Simulation summary

## PbCd3S4 in Pm, neutral cadmium-on-lead antisite defect (CdPb), 32-site supercell, all Δμ = 0 relative to the elemental phases
PBEsol results
formation energy: -0.72 eV

## Au6AgSn8 in R-3, substitutional indium impurity at the tin site (InSn) (6-fold site), 1/16 substitution
WC results
density of states within about 0.4 eV of the Fermi level: 0.395 states/eV per atom

## MgZn2O3 in Amm2
SOGGA11-X results
theoretical widest gap near the Fermi level: 5.109 eV
theoretical gap between filled and empty levels: 5.109 eV
measured: MgZn2O3 (alloy, P63mc): band gap = 3.99 eV (film, optical transmission)

## orthorhombic InS, substitutional chromium impurity at the indium site (CrIn), 1/16 substitution
HSE06 results
remark: doubtful: it relaxed to a cell whose proportions differ from the given one's by over 8%
theoretical widest gap near the Fermi level: 1.886 eV
theoretical gap between filled and empty levels: 1.886 eV
net spin moment of the cell: 3 μB
largest spin moment on one atom: 3.006 μB
measured: undoped InS (orthorhombic, Pnnm): band gap = 1.9 eV

## TaW (110) in Fd-3m, 9.1-Å-thick slab
LDA results
remark: doubtful: it includes the strain energy of another functional's geometry
surface energy: 3.41 J/m²

## FeB-type TiSi in Pnma
r²SCAN results
lattice constant a: 6.505 Å
lattice constant b: 3.632 Å
lattice constant c: 4.990 Å
density: 4.279 g/cm³
mean distance to the nearest neighbour: 2.476 Å
mean distance from Ti to its 7 nearest neighbours: 2.618 Å
measured: a = 6.55, b = 3.64, c = 4.99 Å (published cell of synthetic TiSi, on the paper's own axes), density = 4.32 g/cm³ (orthorhombic, theoretical density)

## W2TiMoS8 in P3m1
GFN1-xTB (tight binding) results
remark: doubtful: it relaxed to a cell whose proportions differ from the given one's by over 8%
density of states within about 0.4 eV of the Fermi level: 0.268 states/eV per atom

## In4Al2P3As3 in P3m1
AM05 results
theoretical widest gap near the Fermi level: 0.621 eV
theoretical gap between filled and empty levels: 0.621 eV

## Sn4PSe3 (100) in I4/mmm, 11.6-Å-thick slab
PBEsol results
surface energy: 0.26 J/m²

## NbPd6Zn in P4/mmm
PBEsol+DMFT results
largest lasting moment of a d shell in the paramagnet: 0.074 μB
largest instantaneous moment of a d shell: 1.734 μB

## YCuSi in Pmmm, neutral interstitial boron (B_i), 24-site supercell, all Δμ = 0 relative to the elemental phases
r²SCAN results
remark: doubtful: it includes the strain energy of another functional's geometry
formation energy: 1.31 eV

## ordered In0.5Al0.5P0.25Sb0.75 in Pm
HSE06 results
theoretical widest gap near the Fermi level: 0.273 eV
theoretical gap between filled and empty levels: 0.273 eV

## Mg3Cd3La8Ge2 in I4/mmm
r²SCAN results
volume: 29.7 Å³ per atom

## PtSn4-type IrSn4 (010), 23.0-Å-thick slab
vdW-DF-cx results
remark: doubtful: it includes the strain energy of another functional's geometry
surface energy: 0.86 J/m²

## Hf8C3N3S2 in P-3m1, neutral vacant nitrogen site (VN) (site 1 of 2), 48-site supercell, all Δμ = 0 relative to the elemental phases
SevenNet-0 (machine-learned potential) results
formation energy: 2.97 eV

## ZrNbMn2 in P4/mmm, (110) surface, 8.7 Å film
PBEsol results
work function: 4.30 eV